Simulation summary

When Ba2ScVO6 (Fm-3m) (gap: HSE06, wavelength: 589, thickness: 500) is calculated with r²SCAN+rVV10 with independent particles and HSE06's gap, at long wavelengths, the independent-particle refractive index in the long-wavelength limit is 2.35 and the zero-frequency birefringence at the independent-particle level is 0.000. When monoclinic Y(CO3)(OH)·H2O (P2_1) (gap: HSE06) is calculated with the Bethe-Salpeter equation (on r²SCAN's bands, from HSE06's gap), the energy of the lowest optically active exciton (with Eg from HSE06) is 5.97 eV. We ran LDA on orthorhombic AlF3 (Cmmm) (compare: structure) and found that its LDA equilibrium volume is 12.05 Å³ per atom and its LDA formation energy is -3.780 eV per atom. As measured, AlF3 (R-3c) has a volume of 10.92 Å³/atom (diffraction) and a formation enthalpy of -1510.4 kJ/mol (single crystal, 298.15 K, fluorine combustion calorimetry). When Ba2EuO3 (Cmcm) is calculated with r²SCAN+U, with Eu²⁺ and U = 5 eV, the lowest-lying empty 4f level position calculated with r2SCAN + Hubbard U is 12.0 eV and the energy position of the topmost occupied 4f state from r²SCAN+U is 1.5 eV.